Computed values

With HSE06, we obtain for HgZnS2 (P-3m1, trigonal) a computed smallest direct gap of 1.517 eV.

Calculations on WMo2S4Se2 (P3m1, trigonal) (uniaxial strain ∥ [1-100]: +1.5%) with PBE yield a computed smallest direct gap of 0.842 eV.

Calculations on Fe (I4/mmm, tetragonal) with r²SCAN yield a volume of 11.4 Å³ per atom. Experimentally, Fe (Im-3m) has a volume of 11.76 Å³/atom (298 K, diffraction).

Calculations on 2H-WSe2 (P63/mmc, hexagonal) with optB88-vdW yield a volume of 21.3 Å³ per atom. In experiments on it, the volume is 20.26 Å³/atom (diffraction).

With PET-OMat-S (machine-learned potential), we obtain for GaB4P5 (Cm, monoclinic) a volume of 13.2 Å³ per atom.

Calculations on hexagonal Ge2Sb2Te5 (P-3m1, trigonal) (-2.4% equibiaxial strain in (0001)) with LDA yield an energy relative to the unstrained cell of 8.817 meV/atom and a mean in-plane stress, positive in tension of -1.984 GPa.

Calculations on GaAl3O6 (R-3, rhombohedral) (+1% equibiaxial strain in (0001)) with PBEsol yield an energy relative to the unstrained cell of 2.709 meV/atom and a mean in-plane stress, positive in tension of 4.894 GPa.

With r²SCAN, we obtain for ScPb2NbO6 (Amm2) a hole mass (harmonic mean over directions) of 0.622 m_e.

Calculations on wurtzite CdSe with PBE yield an elastic constant C33 of 74.78 GPa, an elastic constant C44 of 12.90 GPa, a Poisson's ratio (Hill average) of 0.351, a longitudinal speed of sound in a polycrystal of 3.485 km/s, a transverse speed of sound in a polycrystal of 1.669 km/s and an elastic Debye temperature of 180.6 K. As measured, CdSe (P63mc) has a C33 of 83.55 GPa (hexagonal, single crystal, 298 K), a C44 of 13.15 GPa (wurtzite, single crystal, 298 K, adiabatic), a Poisson's ratio of 0.37, a longitudinal speed of sound of 3.86 km/s (300 K), a transverse speed of sound of 1.54 km/s (300 K) and a Debye temperature of 180 K.

Calculations on LaTiO2Se (P4/mmm) (on the lattice of LaTiO2S) with PBEsol yield a density of states within about 0.2 eV of the Fermi level of 0.352 states/eV per atom.

With PBE, we obtain for HgZn3Se2Te2 (P3m1, trigonal) (-3% equibiaxial strain in (0001)) a lattice constant a of 4.153 Å, a lattice constant c of 14.49 Å, a density of 6.213 g/cm³, a mean distance to the nearest neighbour of 2.567 Å, a shortest distance from Te to its first shell of neighbours of 2.608 Å and a longest distance from Te to its first shell of neighbours of 2.796 Å.

Calculations on Hf4N3 (I4/mmm, tetragonal) (+1% equibiaxial strain in (001)) with r²SCAN yield a strain normal to the (001) plane of -0.680 %.

Calculations on Y2GaAs3 (P-6m2, hexagonal) with PBE (remark: doubtful: it includes the strain energy of another functional's geometry) yield a formation energy of -0.82 eV per atom.

Calculations on Janus SnSSe (P3m1, trigonal) with PBE+D3(BJ) yield a lattice constant a of 3.754 Å, a lattice constant c of 5.910 Å, a density of 5.290 g/cm³, a mean distance to the nearest neighbour of 2.643 Å, a shortest distance from Se to its first shell of neighbours of 2.700 Å and a longest distance from Se to its first shell of neighbours of 2.700 Å.

Calculations on NbW3S8 (P-6m2) with PET-MAD-S 1.6 (machine-learned potential) (remark: doubtful: it includes the strain energy of another functional's geometry) yield a formation energy of -0.99 eV per atom.

Calculations on ScInN2 (P4/mmm, tetragonal) with PET-MAD-S 1.6+D3(BJ) (machine-learned potential) yield an energy relative to the Cm order of 8.853 meV/atom.

With SevenNet-l3i5 (machine-learned potential), we obtain for B2 CoFe (Pm-3m, cubic) (remark: without LO-TO splitting) a highest zone-center phonon frequency of 175 cm⁻¹.

With r²SCAN, we obtain for Al3B5As8 (Cm, monoclinic) (-1% equibiaxial strain in (010)) a computed band gap of 0.00 eV.

Calculations on MoSi2C3 (P3m1, trigonal) with PET-OMat-S (machine-learned potential) yield a shear modulus (Hill average) of 94.24 GPa, a Young's modulus (Hill average) of 245.2 GPa, an elastic constant C11 of 350.4 GPa, an elastic constant C12 of 145.3 GPa, an elastic constant C13 of 104.1 GPa and an elastic constant C33 of 442.6 GPa.

With LDA, we obtain for NaCuBr2 (P4/mmm, tetragonal) a lowest optical phonon at the zone centre (negative if imaginary) of -56.52 cm⁻¹.

With PBE, we obtain for a sheet of CuO (on the lattice of SnO) a lowest optical phonon at the zone centre (negative if imaginary) of 113.4 cm⁻¹.

With revPBE+D3(BJ), we obtain for rock-salt CaO (Fm-3m) a hole mass (harmonic mean over directions) of 0.868 m_e, a shear modulus (Hill average) of 79.51 GPa, a Young's modulus (Hill average) of 192.5 GPa, an elastic constant C11 of 228.3 GPa and an elastic constant C12 of 51.96 GPa. When CaO (Fm-3m) is measured, the shear modulus is 81.2 GPa (lime, 298 K, isotropic average), the Young's modulus is 200 GPa (ceramic), the C11 is 223 GPa (NaCl type, single crystal, 298 K, adiabatic) and the C12 is 60 GPa.

With HSE06@PBE, we obtain for Ba2BiTaO6 (Pmm2) (+2% uniaxial strain along [001]) a computed smallest direct gap of 3.401 eV. In experiments on Ba2BiTaO6 (R-3), the band gap is 3.2 eV (film, 40 nm, optical absorption).

With r²SCAN, we obtain for Al2PAs (P-4m2) a lowest optical phonon at the zone centre (negative if imaginary) of 134.0 cm⁻¹.

Calculations on TiCu (P4/nmm, tetragonal) (-4.5% biaxial (001) strain at constant perpendicular cell length) with PET-MAD-S 1.6 (machine-learned potential) yield a lowest optical phonon at the zone centre (negative if imaginary) of 208.1 cm⁻¹.

Calculations on MnPS3 (C2/m, monoclinic) (shear strain of +1.8% between the [010] and [100] directions) with LDA yield a largest spin moment on one atom of 3.992 μB. In experiments on unstrained MnPS3 (C2/m), the ordered moment is 4.43 μB (for Mn, by neutron diffraction).

With GFN1-xTB (tight binding), we obtain for 4H-Ge a volume of 24.4 Å³ per atom. In experiments on Ge (Fd-3m), the volume is 22.64 Å³/atom (298 K, diffraction).

With PBE, we obtain for SnGeSi2O8 (P3m1) a mean electron effective mass of 0.56 electron masses.

Calculations on ThAl (Cmcm, orthorhombic) with PET-OMat-S (machine-learned potential) yield a bulk modulus of 69 GPa.

Calculations on a two-dimensional (2D) nanosheet of AlBr3 (at the lattice parameters of IrBr3) with PBEsol yield an ionization potential of 7.06 eV.

With LDA (VWN), we obtain for LaCuPb (P63/mmc, hexagonal) (remark: doubtful) a density of states within about 0.2 eV of the Fermi level of 0.288 states/eV per atom.

Calculations on Si2GeSn (P3m1) (-1.5% uniaxial strain along [11-20]) with GFN1-xTB (tight binding) yield a volume of 24.6 Å³ per atom.